First-principles data

We ran GW (G0W0@PBEsol) on rutile GeO2 [P42/mnm] and found that its theoretical electronic band gap is 3.67 eV. When it is measured, the band gap is 4.68 eV (rutile).

When CaMgCd2Cl8 [P2/m] (+3.38% shear strain between [010] and [100]) is calculated with r²SCAN+D3(BJ) (remark: doubtful), the harmonic mean of the directional hole effective masses is 1.607 m₀.

When zinc-blende AlAs [F-43m, No. 216] is calculated with PBEsol, the static dielectric constant κ is 11.5. As measured, it has a static permittivity of 10.06 (300 K, derived from the measured refractive index).

We ran r²SCAN on AlY2ScN4 [Cmmm, No. 65] and found that its volume is 12.7 Å3/atom.

We ran PBE on S [R-3m, No. 166] and found that its average DOS within approximately ±0.2 eV of the Fermi level is 0.437 states/eV per atom and its average Fermi velocity is 15.02 10⁵ m/s.

When 2H-WSe2 is calculated with PBE0, the theoretical electronic band gap is 2.01 eV. Experimentally, it has a band gap of 1.2 eV (2H, bulk, indirect).

We ran PBE on a sheet of Bi2Te2Se (+1% biaxial strain in its plane) and found that its theoretical electronic band gap is 0.94 eV.

When RhCo2Ni [Pmm2] (+2.4% uniaxial strain along [010]) is calculated with PET-OMat-S (machine-learned potential), the ΔE vs. the undeformed cell is 5.742 meV atom⁻¹ and the stress along the uniaxial loading direction (positive for tension) is 6.531 GPa.

When Ru2HfY [P4/mmm, No. 123] (-3.6% biaxial strain in the (001) plane, other dimensions held) is calculated with PW91, the theoretical electronic band gap is 0.00 eV.

We ran PBE on TiZrBa2O6 [P4/mmm, No. 123] (+0.75% shear strain between [001] and [100]) and found that its harmonic mean of the directional hole effective masses is 1.211 m₀.

We ran MACE-MPA-0 (machine-learned potential) on chalcopyrite AgAlSe2 [I-42d] and found that its volume is 25.4 Å3/atom. Experimentally, AgAlSe2 (I-42d) has a volume of 23.83 Å³/atom (diffraction).

When a sheet of MoSSe (+1.2% uniaxial strain along a shortest lattice vector) is calculated with HSE06, the theoretical electronic band gap is 1.97 eV.

When wurtzite AlSb is calculated with AM05, the compression modulus is 53 GPa. In experiments on AlSb (zincblende, F-43m), the bulk modulus is 58.2 GPa.

When Ta2MoSe8 [Cmmm] is calculated with PBE, the mass per unit volume is 5.500 g/cc, the average distance from each atom to its closest neighbor is 2.467 Å, the a-axis lattice constant is 4.979 Å, the lattice parameter b is 26.50 Å, the lattice parameter c is 4.988 Å and the mean first-shell distance at the Se site is 2.532 Å.

When Mg2AsBr [R3m] is calculated with LDA, the volume is 28.2 Å3/atom.

When 1T-WS2 is calculated with PET-MAD-S 1.6 (machine-learned potential) (remark: doubtful: it includes the strain energy of another functional's geometry), the formation energy is -0.66 eV per atom. Experimentally, WS2 (P63/mmc) has a formation enthalpy of -259.4 kJ/mol (thermochemical tables).